{"formula": "Ba2ZnMoO6", "sg": "Fm-3m", "xc": "DFT-r2SCAN", "atomic volume [Å³ per atom]": 13}
{"formula": "Zr3Ni4Ge2Si2", "sg": "Immm", "case": "+3% biaxial strain in the (010) plane", "xc": "BLYP", "DOS within ~0.4 eV of EF [states/eV per atom]": 0.448}
{"formula": "Ca2Au5Al2", "sg": "P4/mmm", "case": "-0.5% biaxial strain in the (100) plane", "xc": "SG4", "strain energy Es [meV atom⁻¹]": 0.265, "mean in-plane normal stress in the tension-positive convention [GPa]": -0.554}
{"formula": "VSiC2", "sg": "R3m", "xc": "DFT-PBEsol", "C13 [GPa]": 109.6, "C33 [GPa]": 399.5, "C44 [GPa]": 54.21, "ν_VRH": 0.306, "isotropic aggregate VP [km/s]": 9.243, "vt (polycrystal) [km/s]": 4.884}
{"formula": "Ta3VO8", "sg": "I-42m", "xc": "SevenNet-l3i5 (machine-learned potential)", "frequency of the lowest Γ-point optical mode (negative values denote imaginary frequencies) [1/cm]": -126.4}
{"formula": "MnS2", "sg": "P-3m1", "xc": "vdW-DF-cx", "ΔEf [eV/atom]": -0.8, "measured": "MnS2 (Pa-3): formation enthalpy = -210 kJ/mol (298 K, thermochemical tables)"}
{"formula": "Sr2CaB6O12", "sg": "R-3", "xc": "DFT-HSE06", "calculated smallest direct gap [eV]": 7.199, "median photon energy of the optical transitions [eV]": 13.99}
{"formula": "Ge6TiTe8", "sg": "R-3", "xc": "DFT (LDA)", "orientationally averaged effective hole mass (harmonic average) [m_e]": 0.416}
{"formula": "Pb3CdSnTe5", "sg": "R3m", "xc": "DFT-PBEsol", "ΔEf [eV/atom]": -0.3}
{"formula": "SrCaCuO2F2", "sg": "Cmcm", "xc": "DFT-HSE06", "calculated E_gap [eV]": 0.0}
{"formula": "Y4Ag4Se3STe4", "sg": "Pm", "xc": "vdW-DF2", "calculated smallest direct gap [eV]": 1.651}
{"formula": "Ag4Sn2BiSb", "sg": "F222", "xc": "AM05", "calculated E_gap [eV]": 0.0}